## ScGaO3 (P63/mmc), +2% uniaxial strain along [0001]
B3LYP results
calculated electronic band gap: 4.93 eV

## AgLi<sub>3</sub>Nd<sub>2</sub> (R-3m, no. 166)
DFT-PBEsol results
volume: 22.1 Å3/atom

## Ag<sub>2</sub>Cu<sub>3</sub>PdSn<sub>2</sub> (Pm, no. 6)
DFT-PBE results
formation enthalpy: -0.05 eV/atom

## CoPd (P-6m2, no. 187)
DFT-PBEsol results
ρ: 10.74 g/cm3
mean NN distance: 2.598 Å
cell parameter a: 2.651 Å
cell parameter along the c axis: 4.200 Å
average of the 12 shortest interatomic distances from the Pd site: 2.625 Å

## C<sub>6</sub>Cr<sub>3</sub>NbTa<sub>2</sub> (Pmmm, no. 47)
LAK results
N(E) within ~0.4 eV of E<sub>F</sub>: 0.230 states/eV per atom
DOS spin polarization near E<sub>F</sub>: 28.70 %
largest single-site spin moment (m<sub>max</sub>): 2.589 μB

## Al<sub>3</sub>GaO<sub>6</sub> (R3, no. 146), +2% uniaxial strain along [11-20]
DFT-PBEsol results
mean strain normal to the load axis: -0.486 %

## InGaAl2N4 (P3m1), -2% biaxial strain in the (0001) plane
DFT-PBE results
hole eff. mass (directional harmonic avg.): 0.642 m₀
E<sub>strained</sub> − E<sub>unstrained</sub>: 11.44 meV per atom
average in-plane normal stress (+ tensile, − compressive): -7.679 GPa

## CuAu-ordered Ga2AsSb (P-4m2)
DFT-PBE results
volume: 26.8 Å3/atom

## Co<sub>4</sub>GeSi<sub>3</sub> (R3, no. 146)
MACE-MPA-0 (machine-learned potential) results
remark: without LO-TO splitting
ω<sub>max</sub>(Γ): 404 1/cm

## GeNi<sub>8</sub>Si<sub>7</sub> (Pm, no. 6)
DFT-PBE results
cell parameter a: 5.237 Å
b: 3.352 Å
cell parameter along the c axis: 11.31 Å
ρ: 6.178 g/cm3
mean NN distance: 2.297 Å
conventional unit-cell parameter β: 90.04 °

## Ag<sub>3</sub>Sn (Pm-3m, no. 221), on the lattice of Pt3Sn
MACE-MPA-0 (machine-learned potential) results
minimum optical phonon frequency ω<sub>min</sub> at the Γ point (imaginary modes negative): 117.2 1/cm

## NbSi<sub>6</sub>Ta<sub>2</sub> (C222, no. 21), on the lattice of NbV2Si6
DFT-PBEsol results
N(E) within ~0.2 eV of E<sub>F</sub>: 0.350 states/eV per atom

## Ba2BiTaO6 (R-3)
DFT-r2SCAN results
volume: 15.8 Å3/atom

## As<sub>3</sub>Ga<sub>4</sub>P (Amm2, no. 38), +1.5% biaxial strain in the (001) plane
r²SCAN+rVV10 results
CBM effective mass: 0.07 m₀
experimental value: GaP0.25As0.75 (alloy, F-43m): electron mass 0.15 m_e (5.7e+18 carriers per cm³, 300 K, n-type, reflectivity and Faraday rotation)

## Be<sub>2</sub>CoCr (Fm-3m, no. 225)
MACE-MPA-0 (machine-learned potential) results
volume: 9.5 Å3/atom

## AgCs<sub>2</sub>F<sub>6</sub>Ti (Fm-3m, no. 225)
DFT-PBE results
formation enthalpy: -2.68 eV/atom

## Si<sub>2</sub>TaTi (Cmmm, no. 65)
LAK results
formation enthalpy: -0.29 eV/atom

## GeO<sub>4</sub>Si (Cc, no. 9)
HSE06@PBE results
calculated electronic band gap: 6.62 eV

## zinc silicon nitride (P-6m2, no. 187), at 8 GPa
DFT-PBE results
N(E) within ~0.2 eV of E<sub>F</sub>: 0.358 states/eV per atom
average Fermi velocity: 3.746 10⁵ m/s

## Ge<sub>3</sub>O<sub>8</sub>Si (P2/m, no. 10)
revTPSS results
hole eff. mass (directional harmonic avg.): 1.282 m₀

## CdO (Fm-3m), at 12 GPa
PET-OMat-S (machine-learned potential) results
volume: 12.6 Å3/atom
experimental value: CdO (Fm-3m) at ambient pressure: volume 12.94 Å³/atom (diffraction)

## AlGa<sub>3</sub>P<sub>4</sub> (P-43m, no. 215), on the lattice of AlIn3P4
DFT-r2SCAN results
calculated electronic band gap: 1.17 eV

## Pb3ZrSn2O9 (Pmm2), -0.5% biaxial strain in the (001) plane
DFT-PBEsol results
CBM effective mass: 0.40 m₀

## indium sesquioxide (C2/m, no. 12)
DFT-r2SCAN results
structural energy difference relative to the Ia-3 form: 98.80 meV per atom

## VOBr, sheet, on the lattice of TiOBr
DFT-r2SCAN results
mean NN distance: 2.212 Å
separation of the outermost nuclei along the surface normal: 5.380 Å
average of the 4 shortest interatomic distances from the V site: 2.066 Å

## B<sub>2</sub>Co<sub>5</sub>Nb<sub>2</sub>Sc (Cmmm, no. 65)
DFT-PBE results
cell parameter a: 12.16 Å
b: 12.30 Å
cell parameter along the c axis: 3.135 Å

## Al2SbBr (Cm)
PBE+D3 results
hole eff. mass (directional harmonic avg.): 0.748 m₀

## WC-type molybdenum mononitride
vdW-DF-cx results
volume: 10.0 Å3/atom
experimental value: MoN (P63mc): volume 10.01 Å³/atom (diffraction)

## PbS<sub>2</sub>Sn<sub>4</sub>Te<sub>3</sub> (I4mm, no. 107)
PET-MAD-S 1.6 (machine-learned potential) results
minimum optical phonon frequency ω<sub>min</sub> at the Γ point (imaginary modes negative): -117.1 1/cm

## AgAsPb (P4<sub>2</sub>/mmc, no. 131), at 1.5 GPa
AM05 results
calculated electronic band gap: 0.00 eV

## B2 ruthenium monoaluminide (Pm-3m, no. 221)
BLYP results
C<sub>44</sub>: 100.4 GPa

## Mn2AlC2 (Cmmm)
DFT-PBEsol results
net magnetization: 0.10 μ_B/atom